Experimentally, SrTa2O6 (Pnma) has a band gap of 4.4 eV (powder, diffuse-reflection absorption spectroscopy). When alpha-SrTa<sub>2</sub>O<sub>6</sub> is calculated with HSE, the calculated widest gap in the density of states around E<sub>F</sub> is 4.860 eV and the calculated HOMO-LUMO gap is 4.860 eV.

We ran HSE on Y<sub>2</sub>ScRh<sub>3</sub> in Cmmm, No. 65 and found that its calculated bandgap energy is 0.00 eV.

When a cadmium dopant on an indium site in BaAu<sub>2</sub>InBi in I-4m2, No. 119 (1 in 5) is calculated with GGA-PBEsol, the substitution energy E<sub>sub</sub> is 0.17 eV.

When NiPd3Au2Zn2 in Fmmm is calculated with WC, the net magnetic moment μ is 0.07 Bohr magnetons per atom.

We ran MACE-MPA-0 (machine-learned potential) on a manganese dopant on a cobalt site in Ir<sub>7</sub>Co in Fm-3m, No. 225 (1 in 4) and found that its substitution energy E<sub>sub</sub> is -0.82 eV.

When the (010) surface of CaPb<sub>2</sub>Te<sub>3</sub> in Immm, No. 71 (16.0 Å film) is calculated with GGA-PBEsol, the electron affinity is 3.46 eV.

We ran r²SCAN on a sodium dopant on a potassium site in KCNSe in P2<sub>1</sub>/c, No. 14 (1 in 8) and found that its substitution energy E<sub>sub</sub> is 0.40 eV.

When the (11-20) surface of Sc<sub>4</sub>Pt<sub>3</sub>Ga in R-3m, No. 166 (4.6 Å film) is calculated with GGA-PBEsol, the surface energy is 1.29 J/m².

When the (11-20) surface of La2CoAlO6 in R-3 (5.4 Å film) is calculated with HISS, the calculated bandgap energy is 3.60 eV.

We ran HSE06+D3(BJ) on Hf<sub>2</sub>TiTe<sub>6</sub> in R-3, No. 148 and found that its calculated bandgap energy is 0.00 eV.

When neutral boron in an interstitial position in Ta<sub>2</sub>Pd in P4/nmm, No. 129 (24-atom cell) is calculated with r²SCAN, the density of states N(E) averaged over approximately E<sub>F</sub> ± 0.4 eV is 0.712 states/eV per atom.

When a neutral S vacancy (next to 1 Nb and 2 Ta) in Ta2NbMoS8 in Pmm2 (24-atom cell) is calculated with r2SCAN+D3(BJ), the density of states N(E) averaged over approximately E<sub>F</sub> ± 0.4 eV is 0.384 states/eV per atom.

We ran r²SCAN on a neutral lithium self-interstitial in Li<sub>2</sub>TlMnBr<sub>6</sub> in P-1, No. 2 (30-atom cell, from the pure elements) and found that its defect formation energy is -2.82 eV.

We ran rSCAN on neutral calcium on the magnesium site (next to 2 Ca and 10 Mg) in CaMg<sub>14</sub>Zr in P-6m2, No. 187 (32-atom cell, from the pure elements) (remark: doubtful: it includes the strain energy of another functional's geometry) and found that its defect formation energy is 0.48 eV.

When CaPdCuZn in R3m, No. 160 is calculated with PET-OMat-S (machine-learned potential) (remark: without LO-TO splitting), the highest-frequency Γ mode without LO–TO splitting is 210 cm-1.

We ran HISS on a cadmium dopant on a germanium site in Ge<sub>2</sub>N<sub>2</sub>O in Cm, No. 8 (1 in 12) (remark: doubtful) and found that its calculated widest gap in the density of states around E<sub>F</sub> is 2.428 eV.